Computed values

When CuAuCdGeS$_{3}$Te in P1 (at a pressure of 2 GPa) is calculated with DFT (PBEsol), the average volume per atom is 21.6 Å³/atom. We ran r2SCAN meta-GGA on TiPtNiZn in I-4m2 (-2.25% uniaxial strain along [100]) and found that its average volume per atom is 13.5 Å³/atom. When TaMo2WN4 in Amm2 is calculated with rMS-RPBEl, the average volume per atom is 10.3 Å³/atom. We ran r2SCAN meta-GGA on BaSrTiSeS$_{3}$ in P2$_{1}$ (remark: doubtful: two programs disagree under PBEsol) and found that its average volume per atom is 28.4 Å³/atom. We ran DFT (PBEsol) on MgPd$_{2}$Ga in Cmcm and found that its average volume per atom is 14.8 Å³/atom. We ran r2SCAN meta-GGA on SrTaNO$_{2}$ in I4cm and found that its average volume per atom is 13.2 Å³/atom. We ran r2SCAN meta-GGA on Ti2CuB2 in P4/mbm and found that its average volume per atom is 10.7 Å³/atom. We ran r2SCAN meta-GGA on Mg$_{2}$LaCu in F-43m and found that its average volume per atom is 22.8 Å³/atom. When orthorhombic SiS$_{2}$ in Ibam is calculated with MACE-MPA-0+D3(BJ) (machine-learned potential), the average volume per atom is 24.2 Å³/atom. In experiments on it, the volume is 24.96 Å³/atom (diffraction). When SnPb$_{5}$Te$_{6}$ in P-31m is calculated with DFT (PBEsol), the average volume per atom is 33.5 Å³/atom. When Lu$_{4}$Te$_{3}$SeS$_{3}$ in C2 is calculated with r2SCAN meta-GGA, the average volume per atom is 26.7 Å³/atom. When La$_{4}$N$_{2}$S$_{3}$ in C2/c ([010] axis strained uniaxially by +3%) is calculated with DFT (PBEsol), the average volume per atom is 23.0 Å³/atom.